## orthorhombic IrSeBr (Pmmn), under 2 GPa
HSE06+D3(BJ) results
volume: 21.1 Å³/atom

## orthorhombic SnSTe (Pmna)
rev-vdW-DF2 results
volume: 29.7 Å³/atom

## CaTi2O4-type Fe3O4, under 5 GPa
r²SCAN results
remark: not the ground state
lattice constant a: 2.850 Å
lattice constant b: 9.614 Å
lattice constant c: 9.764 Å
density: 5.747 g/cm³
mean distance to the nearest neighbour: 2.013 Å
shortest distance from Fe to its first shell of neighbours: 1.972 Å
lab value: Fe3O4 (Fd-3m) at ambient pressure: density 5.21 g/cm³ (given as specific gravity)

## monoclinic FeCl2 (P21)
r2SCAN+rVV10 results
remark: not the ground state
volume: 21.1 Å³/atom
lab value: FeCl2 (R-3m): volume 21.91 Å³/atom (diffraction)

## orthorhombic CrWB8 (Pmn21), under 8 GPa
GGA-PBEsol results
volume: 7.7 Å³/atom

## monoclinic Sr2SnO4 (P21/c), -0.8% [010] uniaxial strain
r²SCAN results
longest distance from O to its first shell of neighbours: 1.987 Å
mean transverse strain: 0.259 %

## Zr2Se3Te (C2/m), +0.5% uniaxial strain along [010]
rev-vdW-DF2 results
volume: 26.6 Å³/atom

## cubic AuCdSb (P213)
WC results
density of states within about 0.4 eV of the Fermi level: 0.422 states/eV per atom

## orthorhombic Cu3In2Sb (Amm2)
vdW-DF-C09 results
formation energy: 0.19 eV/atom

## trigonal TiZrTaSe6 (P3m1), +3% (0001) biaxial strain
r2SCAN+rVV10 results
computed band gap: 0.00 eV

## tetragonal Cr8Co (I4/mmm), +4.5% (001) biaxial strain
MS0 results
density of states within about 0.2 eV of the Fermi level: 0.781 states/eV per atom
spin polarisation near the Fermi level: 10.38 %
largest spin moment on one atom: 1.540 μB

## Bi2Ge3O9 (P63/m), +0.5% biaxial strain in the (0001) plane
HSE results
computed band gap: 4.50 eV

## rocksalt YN (Fm-3m)
r²SCAN results
volume: 14.7 Å³/atom
lab value: volume 14.50 Å³/atom (diffraction)

## trigonal HfGeSi2O8 (P3), -1.6% (0001) biaxial strain
r²SCAN results
mean electron effective mass: 0.61 m_e

## tetragonal Pt4CoAl5 (P4/mmm), in the Rh4CoAl5 lattice
SevenNet-0 (machine-learned potential) results
elastic constant C11: 186.8 GPa
elastic constant C12: 219.7 GPa
elastic constant C13: 225.3 GPa
elastic constant C33: 255.8 GPa
elastic constant C44: 36.31 GPa

## monoclinic Ga3In3P2Sb4 (Cm), -1.5% (001) biaxial strain
HSE results
computed band gap: 0.16 eV